Calculated properties

formula, symmetry, theory, volume [A^3/atom], expt.
Zn4Se2TeS, Pm, SevenNet-0+D3(BJ) (machine-learned potential), 23.2, -
Hf₆Fe₅Ni, "Immm, No. 71", PBEsol, 15.0, -
RbK₃Na₂As₂, "P3m1, No. 156", r2SCAN+rVV10, 32.5, -
SrCaZnN₂, "I4mm, No. 107", r2SCAN, 17.6, -
NbRh, "P4/mmm, No. 123", r2SCAN, 15.6, volume 15.38 Å³/atom (diffraction)
Fr2MgSe2, Ibam, HSE06, 39.2, -
Ta₃Ti₂WRu₆, "Imm2, No. 44", PET-OMat-S (machine-learned potential), 15.4, -
Fe₃N₂, "Pnma, No. 62", SevenNet-l3i5 (machine-learned potential), 8.9, -